| Formula | Symmetry | System | Theory | Result | measured |
|---|---|---|---|---|---|
| YFe3 | R-3m | +0.8% biaxial strain in the (0001) plane | GGA-PBE | average DOS within approximately ±0.4 eV of the Fermi level 1.006 states/eV per atom; spin polarization near E<sub>F</sub> -20.34 %; maximum site-projected spin moment 2.244 μB; strain energy E<sub>s</sub> 0.982 meV/atom; average in-plane stress (tensile positive) 1.335 GPa | unstrained YFe3 (R-3m): ordered moment 1.77 μB (polycrystal, for Fe, 2 K, mean over Fe sites) |
| RuPtCu2Al8 | C2 | +1% biaxial strain in the (001) plane, other dimensions held | GGA-PBEsol | average DOS within approximately ±0.4 eV of the Fermi level 0.459 states/eV per atom | - |